Computed values

cubic GaBi intermetallic (space group Fm-3m) by r2SCAN+rVV10 => calculated band gap 0.00 eV
orthorhombic MoGeSi (space group F222) by r2SCAN meta-GGA => density of states within about 0.2 eV of the Fermi level 0.247 states/eV per atom, Drude plasma energy (mean over directions) 1.910 eV, resistivity times mean free path, ρλ (mean over directions) 51.26 10⁻¹⁶ Ω m²
tetragonal TiNbMoAl intermetallic (space group P4mm) by MACE-MPA-0 (machine-learned potential) => lowest optical phonon at the zone centre (negative if imaginary) 127.1 cm⁻¹
trigonal Y2CF2 (space group P-3m1) by DD-RSH-CAM => calculated smallest direct gap 2.506 eV
monoclinic Ra4Sr2Se3S3 (space group C2) by r2SCAN meta-GGA => volume 35.2 Å³ per atom
tetragonal PbSn4SeTe4 (space group I4mm) by N12 => volume 31.7 Å³ per atom
hexagonal nickel silicide (Ni2Si) (space group P-62m) by MACE-MPA-0 (machine-learned potential) => formation energy -0.55 eV per atom [expt.: Ni2Si (anti-PbCl2 type, low-temperature form, Pnma): formation enthalpy -132 kJ/mol (298 K)]
trigonal indium gallium aluminum arsenide (InGa2AlAs4) (space group P3m1) by HSE06 hybrid DFT => calculated band gap 1.07 eV
ScTi5 (space group P-62m) by WC => density of states within about 0.2 eV of the Fermi level 1.042 states/eV per atom
orthorhombic VClBr3 (space group Pmn21), under 3 GPa pressure by r2SCAN+rVV10 => net magnetic moment 0.20 μB per atom
tetragonal lithium thallium gallium selenide (Li2TlGaSe4) (space group I-4) by GW (G0W0@PBEsol) => calculated smallest direct gap 2.253 eV
Pb2ZnSeTe2 (space group I-4m2) by HISS => calculated band gap 1.11 eV
orthorhombic magnesium zinc oxide (MgZn3O4) (space group Pmm2) by r2SCAN meta-GGA => formation energy -1.93 eV per atom
P (space group R-3m), at 4 GPa by PBEsol+D3(BJ) (remark: without LO-TO splitting) => highest zone-center phonon frequency 537 cm⁻¹ [expt.: P (orthorhombic A17 black phosphorus, Cmce) at ambient pressure: highest zone-centre phonon 467 cm⁻¹ (Raman)]
tetragonal YScO2S (space group P4mm) by SevenNet-l3i5+D3(BJ) (machine-learned potential) => bulk modulus 103 GPa
CdIn4P4Se (space group R3m) by PET-OMAD-S (machine-learned potential) => bulk modulus 61 GPa